DFT results

compound  symmetry  system  experiment  functional  remark  top zone-centre optical mode [1/cm]
Ge3Si7  R3m  +1.5% biaxial strain in the (0001) plane  Ge3Si7 (alloy, Fd-3m): highest zone-centre phonon 499 cm⁻¹ (film, Raman)  HSE06  without LO-TO splitting  504
GaAl3Sb4  Pm  -  -  PET-OMAD-S (machine-learned potential)  without LO-TO splitting  313
Au2Ag2SnSb  I4mm  -  -  HSE06  without LO-TO splitting  138
ZrAlSe  P4/nmm  -  -  SevenNet-0 (machine-learned potential)  without LO-TO splitting  368
Hg2SnGeP4  I-4  -  -  PET-OMat-S (machine-learned potential)  without LO-TO splitting  343
Rb2BaThSe4  P2/m  -  -  PET-OMat-S (machine-learned potential)  without LO-TO splitting  160
Mg2STe  P3m1  -  -  HSE06  without LO-TO splitting  346
Ta4W  R-3m  -3% uniaxial strain along [11-20]  -  EAM (force field)  without LO-TO splitting  164
CuAlSn2O6  R3  at 16 GPa  -  r2SCAN  without LO-TO splitting  755
MgCdPt2In2  P-4m2  -  -  HSEsol  without LO-TO splitting  249
Pb5SSe3Te  R3m  -  -  PBEsol  without LO-TO splitting  200
CdZn3SeTe3  Pmm2  -  -  PET-OMat-S (machine-learned potential)  without LO-TO splitting  186